Computed values

We ran DFT (PBE) on the (11-20) facet of trigonal HgZnS2 [P3m1, trigonal] (5.9 Å thick layer) and found that its E_vac − E_CBM is 4.10 eV.
We ran DFT (PBE) on cubic Co3O4 and found that its largest local magnetic moment (spin contribution) is 2.239 Bohr magnetons. In experiments on it, the ordered moment is 3.02 μB (normal spinel, for Co).
We ran DFT (PBEsol) on PtSeTe [P3m1] and found that its length of lattice vector a is 3.913 Å and its unit cell dimension c is 4.914 Å.
When a 2D form of monoclinic W2S3Se [C2/m, monoclinic] (2 layers thick) is calculated with PBEsol+D3(BJ), the E_vac − E_CBM is 4.22 eV.
When triclinic Y2TaNbO8 [P1, triclinic] is calculated with HSE06@PBE, the calculated energy band gap is 4.71 eV.
When a 2D form of monoclinic PtSSe [P2_1/m, monoclinic] (1-layer) is calculated with DFT (PBE), the E_vac − E_CBM is 4.22 eV.
We ran PW91 on monoclinic HfZr2TiSi4 [Pm, monoclinic] and found that its N(E) within ~0.4 eV of E_F is 0.350 states/eV per atom.
When the (0 0 1) facet of rock salt AgCl (8.4 Å thick layer) is calculated with DFT (PBEsol) (remark: doubtful: it includes the strain energy of another functional's geometry), the E_surf is 0.25 J/m2.
We ran DFT (PBEsol) on the (1 0 0) facet of monoclinic TeSe5 [C2, monoclinic] (21.0 Å thick layer) and found that its VBM depth below vacuum is 5.49 eV.
We ran DFT (PBEsol) on a neutral vacancy on the Co sublattice (VCo) (site 1 of 2) in monoclinic CaZrCo4Si4 [C2/m, monoclinic] (30-atom supercell) and found that its N(E) within ~0.4 eV of E_F is 0.582 states/eV per atom.
When the (10-10) facet of C14 CaMg2 (5.4 Å thick layer) is calculated with DFT (PBEsol), the electron work function is 3.04 eV.
When In3GaP4 [P-43m] is calculated with DFT (PBEsol), the E_form is -0.24 eV per atom.